crystal & symmetry & case & method & remark & result & measured \\
\hline
half-Heusler LiInGe & - & - & PET-OMAD-S (machine-learned potential) & - & longitudinal wave speed c_L in a polycrystal 4.092 km s⁻¹; polycrystalline shear wave velocity 2.437 km s⁻¹; Debye temperature from elastic constants 292.3 K & - \\
VN & P-62m & - & WC & - & D(E) averaged from about 0.2 eV below to about 0.2 eV above E_F 0.278 states/eV per atom & - \\
delta-TiH2 & Fm-3m & - & rev-vdW-DF2 & - & D(E) averaged from about 0.2 eV below to about 0.2 eV above E_F 0.585 states/eV per atom; mean carrier speed at the Fermi energy 1.899 10⁵ m/s & - \\
3R-CaSi2 & R-3m & +2.4% uniaxial deformation along [11-20] & GGA-PBEsol & - & intrinsic resistivity at 300 K 32 μΩ cm & unstrained CaSi2 (3-layer polytype, R-3m): resistivity 33.2 μΩ cm (polycrystal, 273 K) \\
MgZn2O3 & P3m1 & +1.5% uniaxial deformation along [0001] & GGA-PBEsol & - & mean lateral strain ε_lat -0.421 % & - \\
GaAlAs2 & P3m1 & +1.2% uniaxial strain along [0001] & GGA-PBEsol & - & strain energy per atom 1.373 meV atom⁻¹; longitudinal stress in uniaxial tension (+) or compression (−) 1.613 GPa & - \\
MgPb2S2Se & I4/mmm & - & r²SCAN & - & directionally averaged hole effective mass (harmonic mean) 0.422 m_e & - \\
ZrPtGe & F-43m & external pressure of 3 GPa & GGA-PBEsol & - & mean atomic volume 19 Å^3/atom & ZrPtGe (Pnma) at ambient pressure: volume 16.91 Å³/atom (295 K, diffraction) \\
LiGa & Fd-3m & -1% biaxial strain parallel to (001) & GGA-PBEsol & doubtful & D(E) averaged from about 0.2 eV below to about 0.2 eV above E_F 0.124 states/eV per atom; orientationally averaged unscreened plasma frequency 2.970 eV; ab-plane unscreened plasma frequency 2.871 eV & - \\
BAl2P2As & I-4m2 & - & PBE+D3 & - & m_e* 0.34 m_e & - \\
CsCl-type RuSi & Pm-3m & +0.75% uniaxial deformation along [110] & GGA-PBEsol & - & mean atomic volume 12 Å^3/atom & - \\
SnHfO4 & Cmmm & - & PBE0@PBE & - & computed bandgap energy 4.9 eV & - \\
CsAu & Pm-3m & -1.2% biaxial strain parallel to (110) & GGA-PBEsol & - & mean atomic volume 35 Å^3/atom & unstrained CsAu (Pm-3m): volume 38.71 Å³/atom (diffraction) \\
Na2HgO2 & I4/mmm & - & mBJ & - & m_e* 0.78 m_e & - \\
cubic BAs & - & +3% biaxial strain parallel to (001) & r²SCAN & - & mean atomic volume 14 Å^3/atom & unstrained BAs (F-43m): volume 13.63 Å³/atom (diffraction) \\
K & Im-3m & - & PET-OMAD-S (machine-learned potential) & - & c11 1.29 GPa; c12 6.16 GPa; c44 3.12 GPa & C11 3.69 GPa (bcc, single crystal), C12 3.15 GPa (bcc, single crystal, 295 K, adiabatic), C44 1.88 GPa (single crystal) \\